Calculated properties

* rhombohedral Ge2BiNbO6 (R3): hybrid DFT (HSE06) calculated bandgap energy 2.60 eV
* Ti6Ga2P (P-62m): HISS calculated bandgap energy 0.00 eV
* tetragonal Ba4Se3Te (I4/mmm), uniaxial strain ε = -0.5% along [110]: PBE0 calculated bandgap energy 3.30 eV
* tetragonal PdIr (P4/mmm): DFT-LDA calculated bandgap energy 0.00 eV
* Sr3OSe2 (P-3m1): DFT-LDA calculated bandgap energy 1.93 eV
* hexagonal PdCo3Ni2 (P-6m2), -1% (11-20) biaxial strain: HISS (remark: doubtful: the cell isn't fully relaxed) calculated bandgap energy 0.00 eV
* AuInTe2 (I-42d), on the lattice of AgInTe2: hybrid DFT (HSE06) calculated bandgap energy 0.00 eV
* Ta3CuAl2 (P2/m): hybrid DFT (HSE06) calculated bandgap energy 0.00 eV
* Sr2Au (Fm-3m), on the lattice of Sr2Ir: hybrid DFT (HSE06) calculated bandgap energy 0.00 eV
* monoclinic Ga5AlTe6 (Cm): HSE06+D3(BJ) calculated bandgap energy 1.64 eV
* orthorhombic AlScN2 (Pmmn), uniaxial strain ε = +3% along [100]: DD-RSH-CAM calculated bandgap energy 2.36 eV
* InGa5B2Sb8 (R3m), -2% uniaxial strain along [11-20]: TM calculated bandgap energy 0.00 eV
* rhombohedral AlGa2In2As5 (R3m), using the In2Ga2AlP5 cell parameters: evGW0@r²SCAN calculated bandgap energy 1.52 eV
* orthorhombic RbCsSbF5 (Amm2), +0.8% (100) biaxial strain: DFT-LDA calculated bandgap energy 4.61 eV
* rhombohedral IrBaGe2 (R-3m): WC calculated bandgap energy 0.00 eV
* SiP (R-3m), -2% biaxial strain in the (0001) plane: TM calculated bandgap energy 0.55 eV [lab value: unstrained SiP (Cmc21): band gap 1.71 eV]
* tetragonal Ba5Sb2OTe (P4/mmm): DD-RSH-CAM calculated bandgap energy 1.26 eV
* tetragonal Mo4Ta (I4/mmm): hybrid DFT (HSE06) calculated bandgap energy 0.00 eV
* stannite copper zinc tin sulfide, +3% [100] uniaxial strain, lateral dimensions fixed: hybrid DFT (HSE06) calculated bandgap energy 1.03 eV
* orthorhombic CuPSe (Pnma), using the CuPS cell parameters: HSE12s calculated bandgap energy 0.00 eV
* cubic BeMg3Se4 (P-43m): GW (G0W0 from r²SCAN) calculated bandgap energy 4.45 eV
* hexagonal titanium(II) sulfide (TiS) (P-6m2), shear strain of +2.25% between the [1-100] and [0001] directions: hybrid DFT (HSE06) calculated bandgap energy 0.00 eV
* orthorhombic PtPdCd2Ca (Cmcm): hybrid DFT (HSE06) calculated bandgap energy 0.00 eV
* rhombohedral ScGa3O6 (R-3): DFT-LDA calculated bandgap energy 2.83 eV
* rhombohedral Rh3Ta (R-3m): hybrid DFT (HSE06) calculated bandgap energy 0.00 eV
* Mg4SSe3 (R3m): DFT (PBEsol) calculated bandgap energy 2.54 eV
* cubic MgBa3O (Pm-3m): HISS calculated bandgap energy 0.00 eV
* trigonal Ga3InTe3S (P3m1), +2% (0001) biaxial strain: HSE06+D3 calculated bandgap energy 0.97 eV
* rhombohedral AlIn2ScN4 (R3m): hybrid DFT (HSE06) calculated bandgap energy 2.85 eV
* monoclinic Ca4Cd2SbAsBi2 (Cm): GW (G0W0 from r²SCAN) calculated bandgap energy 0.98 eV
* monoclinic Ca5As8 (C2/m): hybrid DFT (HSE06) calculated bandgap energy 1.20 eV
* monoclinic ZnSrBaTeO6 (Cm): HISS calculated bandgap energy 3.97 eV